Ca2Au3In (R-3m) was studied in r2SCAN, where its atomic volume equals 22.1 Å^3/atom. Within r²SCAN+rVV10, Zr3N3SCl (R-3m) is found to have a formation enthalpy of -2.09 eV atom⁻¹. U4CN3 (Pm-3m) was studied in r2SCAN, where its magnetization M equals 0.00 μB per atom. Within rev-vdW-DF2, cubic perovskite rubidium germanium bromide is found to have an atomic volume of 33.1 Å^3/atom. As measured, RbGeBr3 (Pna21) has a volume of 34.80 Å³/atom (diffraction).